Calculated properties

1. CrB-type YSi: r2SCAN meta-GGA a 4.287 Å, unit-cell parameter b 10.561 Å, unit-cell parameter c 3.840 Å; vs measured: a = 4.25, c = 3.83 Å (on the paper's own axes)
2. rock-salt NaCl (space group Fm3̄m), with r2SCAN cell and atomic positions: G₀W₀@r2SCAN calculated band gap E_g 8.62 eV; vs measured: band gap = 8.5 eV (NaCl structure, approximate value)
3. wurtzite ZnO (space group P63mc): optB86b-vdW average volume per atom 12.0 A^3/atom; vs measured: volume = 11.90 Å³/atom (298 K, diffraction)
4. orthorhombic LiEuPSe₄ (space group Ama2): DFT (PBE) a 9.767 Å, unit-cell parameter b 9.941 Å, unit-cell parameter c 7.529 Å; vs measured: a = 10.559, b = 10.415, c = 6.492 Å (crystal structure refinement, on the paper's own axes)
5. grossular (Ca₃Al₂Si₃O₁₂): AM05 C33 300 GPa, C44 96.5 GPa, C66 96.5 GPa; vs measured: C44 = 105 GPa (295 K, Brillouin scattering)
6. cubic BAs, with r2SCAN cell and atomic positions: r2SCAN with independent particles and HSE06's gap, at long wavelengths RI 2.91, birefringence magnitude 0.000; vs measured: refractive index = 3.04 (at 908 nm, Fabry-Perot interference)
7. orthorhombic CsYHgSe₃ (space group Cmcm), geometry: r2SCAN-rVV10: LC-ωPBE calculated minimum direct band gap 6.89 eV; vs measured: band gap = 2.54 eV (orthorhombic, single crystal, (001) face, measured on (001) crystal face)
8. zinc-blende BeS (space group F-43m): HSE06 hybrid DFT a 4.863 Å; vs measured: a = 4.85 Å (zincblende, 298 K)